First-principles data

Mg4Bi (space group P-3m1) was studied in PBEsol (remark: without LO-TO splitting), where its maximum zone-center phonon frequency (no LO-TO splitting) equals 255 cm⁻¹.

Within HSE06, V2WTi (space group Fm-3m) (at p = 3 GPa) is found to have an electronic DOS in a window of about ±0.2 eV centered on the Fermi energy of 1.316 states/eV per atom and a Fermi-surface average of vF of 4.656 10⁵ m/s.

InB2AsSb2 (space group P3m1) was studied in MACE-MPA-0 (machine-learned potential), where its elastic constant C44 equals 3.11 GPa and its Poisson's ratio νH in the Hill approximation equals 0.366.

CaAuMnSi2 (space group I-4m2) was studied in PBEsol+DMFT, where its largest persistent d-electron local moment in the paramagnet equals 3.218 μB and its maximum equal-time d-shell moment equals 3.419 μB.

hcp Ru (space group P63/mmc) (+1.5% uniaxial strain along [0001]) was studied in LDA, where its mean atomic volume equals 13.2 Å3/atom. When unstrained Ru (P63/mmc) is measured, the volume is 13.57 Å³/atom (diffraction).

CaV2O6 (space group C2/m) (+1% uniaxial strain along [001], other dimensions held) was studied in r2SCAN (remark: without LO-TO splitting), where its maximum zone-center phonon frequency (no LO-TO splitting) equals 1000 cm⁻¹. When unstrained CaV2O6 (C2/m) is measured, the highest zone-centre phonon is 958 cm⁻¹ (powder, Raman spectroscopy).

Within SOGGA, Ta2VB4 (space group Immm) is found to have an electronic DOS in a window of about ±0.2 eV centered on the Fermi energy of 0.353 states/eV per atom.

Within PBEsol, ordered AlAs0.875Sb0.125 (space group P-4m2) is found to have a formation enthalpy of -0.38 eV per atom.